Simulation summary

1. monoclinic ordered K₁.₅Na₀.₅HOCl [Pm, #6]: DFT (PBEsol) effective mass of electrons 0.45 m₀
2. RbLiSnCl6 [P312], at 2 GPa: r2SCAN meta-GGA a-axis length 6.397 Å, lattice parameter c 6.885 Å, density 2.884 g/cm^3, average nearest-neighbor distance 2.521 Å, shortest Sn–X distance (X in the first shell) 2.439 Å, distance from tin to the furthest atom in its first coordination sphere 2.439 Å
3. orthorhombic Cu₂GeSe₃: r2SCAN meta-GGA a-axis length 3.986 Å, lattice constant b 11.72 Å, lattice parameter c 5.539 Å, density 5.602 g/cm^3, average nearest-neighbor distance 2.386 Å [observed: a = 5.589, c = 5.485 Å (298 K, on the paper's own axes), density 5.57 g/cm³]
4. rhombohedral BaFSi [R3̄m, #166]: SevenNet-l3i5 (machine-learned potential) isotropic shear modulus μ (Hill approximation) 13.16 GPa, Young's modulus (Voigt–Reuss–Hill average) 35.69 GPa, Poisson's ratio (Voigt–Reuss–Hill average) 0.355, polycrystalline longitudinal sound velocity 3.685 km/s, polycrystalline shear wave velocity 1.745 km/s, Debye temperature from elastic wave velocities 203.7 K
5. Hf5ZrGa3N3 [Cm]: PET-OMAD-S (machine-learned potential) incompressibility 147 GPa
6. monoclinic AsB₂Ga₂P₃ [Pm, #6]: r2SCAN meta-GGA effective mass of electrons 0.45 m₀
7. orthorhombic ordered Ga₀.₄Al₀.₆N [Imm2, #44], at a pressure of 20 GPa: PBEsol+D3 calculated smallest direct gap 3.364 eV [observed: Ga0.4Al0.6N (alloy, P63mc): band gap 5.0 eV (film, 10 K, band-edge photoluminescence peak)]
8. SrNbNO2 [Ima2]: mBEEF E_f -2.54 eV atom⁻¹